Crystal & Symmetry & Case & experiment & Theory & Remark & Result \\
\hline
trigonal Sn$_{2}$S$_{3}$Se & P$\bar{3}$m1 & - & - & optB86b-vdW & - & density of states within about 0.4 eV of the Fermi level 0.239 states/eV per atom \\
PtFe & R-3m & -3% biaxial strain in the (0001) plane, other dimensions held & unstrained PtFe (CuAuI type, P4/mmm): ordered moment = 2.8 μB (for Fe, 300 K, atomically ordered) & DFT-PBEsol & not the ground state & density of states within about 0.4 eV of the Fermi level 1.208 states/eV per atom; largest spin moment on one atom 2.140 μB; mean in-plane stress, positive in tension -19.57 GPa \\
orthorhombic NbW$_{2}$MoSe$_{8}$ & Pmm2 & +1.5% biaxial strain parallel to (010) & - & DFT-PBEsol & doubtful: the average over energy may be far from the value at the Fermi level itself, and can even change the other way & density of states within about 0.4 eV of the Fermi level 0.253 states/eV per atom \\
FePt3 & P4/mmm & +0.75% biaxial strain in the (001) plane & unstrained FePt3 (phase not stated): ordered moment = 3.3 μB (for Fe) & DFT-PBE & - & density of states within about 0.4 eV of the Fermi level 0.950 states/eV per atom; largest spin moment on one atom 3.256 μB \\
tetragonal Pt$_{8}$In$_{2}$Bi & P4/mmm & - & - & rev-vdW-DF2 & - & density of states within about 0.4 eV of the Fermi level 0.492 states/eV per atom \\
orthorhombic Nb$_{2}$PtPdSi$_{2}$ & Pmn2$_{1}$ & +3% biaxial strain parallel to (001) & - & DFT-PBEsol & - & density of states within about 0.4 eV of the Fermi level 0.561 states/eV per atom; energy relative to the unstrained cell 28.15 meV/atom; mean in-plane stress, positive in tension 9.917 GPa \\
orthorhombic ThMoB$_{4}$ & Cmmm & - & - & r2SCAN+rVV10 & - & density of states within about 0.4 eV of the Fermi level 0.329 states/eV per atom \\
tetragonal Fe$_{5}$B$_{2}$P & I4/mcm & +4.5% biaxial strain parallel to (001) & unstrained Fe5B2P (tetragonal, I4/mcm): ordered moment = 1.73 μB (for Fe, magnetization) & DFT-PBEsol & - & density of states within about 0.4 eV of the Fermi level 0.950 states/eV per atom; spin polarisation near the Fermi level -41.23 %; largest spin moment on one atom 1.975 μB; mean in-plane stress, positive in tension 12.33 GPa \\
monoclinic TaMoS$_{4}$ & C2/m & +3% uniaxial deformation along [010], cell otherwise fixed & - & optB88-vdW & doubtful & density of states within about 0.4 eV of the Fermi level 0.420 states/eV per atom \\
orthorhombic Ta$_{2}$Mo$_{2}$Ge$_{3}$Si$_{5}$ & Amm2 & - & - & DFT-r2SCAN & - & density of states within about 0.4 eV of the Fermi level 0.262 states/eV per atom \\
trigonal SnGe$_{7}$C$_{4}$ & P3m1 & - & - & DFT (LDA) & - & density of states within about 0.4 eV of the Fermi level 0.153 states/eV per atom \\
orthorhombic VTa$_{2}$NbO$_{8}$ & Imm2 & - & - & DFT-r2SCAN & - & density of states within about 0.4 eV of the Fermi level 0.243 states/eV per atom; spin polarisation near the Fermi level 36.68 %; largest spin moment on one atom 1.732 μB \\